Computed values

ZrTa2Nb2 (space group C2/m)
functional: hybrid DFT (HSE06)
formation energy per atom: 0.08 eV/atom

triclinic Na2Al2Se3S (space group P1)
functional: MVS
CBM effective mass: 0.29 m0

Mg2TiO4 (space group C2/m)
functional: CAM-B3LYP
calculated smallest direct gap: 7.501 eV

GaBP2 (space group R3m), -1.5% uniaxial strain along [1-100]
functional: PBEsol on HSE06 bands + SOC
300 K electron mobility averaged over x, y and z: 758.2 cm² V⁻¹ s⁻¹
electron mobility parallel to the applied stress at 300 K: 548.2 cm² V⁻¹ s⁻¹
average electron mobility perpendicular to the stress at 300 K: 863.2 cm² V⁻¹ s⁻¹
directionally averaged hole mobility at 300 K: 816.4 cm² V⁻¹ s⁻¹
longitudinal hole mobility μh (along the stress, T = 300 K): 1496 cm² V⁻¹ s⁻¹

monoclinic ordered InAs0.25P0.75 (space group Cm), in the unit cell of In4SbP3
functional: DFT-PBEsol
remark: without LO-TO splitting
highest phonon wavenumber at q = 0 (without LO–TO splitting): 294 1/cm

SrCa2O3 (space group P-3m1), at 12 GPa
functional: hybrid DFT (HSE06)
calculated smallest direct gap: 5.170 eV

Sn2TiS3Se3 (space group P3m1), at 2 GPa
functional: r2SCAN+D3(BJ)
minimum optical phonon frequency ω_min at the Γ point (imaginary modes negative): 26.05 1/cm

tetragonal LuScCu2O2Se2 (space group P4mm)
functional: hybrid DFT (HSE06)
volume: 15.4 A^3/atom

tetragonal TaTi4Al5 (space group P4/mmm)
functional: SevenNet-0 (machine-learned potential)
formation energy per atom: -0.43 eV/atom

cubic Al2RuCu (space group Fm-3m)
functional: DFT-PBEsol
room-temperature resistivity: 10.3 μΩ cm

tetragonal LuInOSe2 (space group P4/nmm)
functional: hybrid DFT (HSE06)
calculated band gap: 1.43 eV

tetragonal Cs4BaSr3Bi4 (space group I-42m), -1.6% (001) biaxial strain
functional: GLLB-SC
calculated band gap: 2.20 eV

tetragonal Ti2N2O (space group I4/mmm), in the unit cell of Zr2N2O
functional: DFT (LDA)
calculated band gap: 0.67 eV

YRuAl (space group P-6m2)
functional: vdW-DF2
formation energy per atom: -0.57 eV/atom

rhombohedral LaAgNiZn (space group R3m)
functional: DFT-PBEsol
remark: without LO-TO splitting
highest phonon wavenumber at q = 0 (without LO–TO splitting): 202 1/cm

monoclinic strontium tungstate (space group P2/c)
functional: DFT-PBEsol
remark: without LO-TO splitting
highest phonon wavenumber at q = 0 (without LO–TO splitting): 891 1/cm
measured: SrWO4 (I41/a): highest zone-centre phonon 921 cm⁻¹ (room-temperature Raman scattering)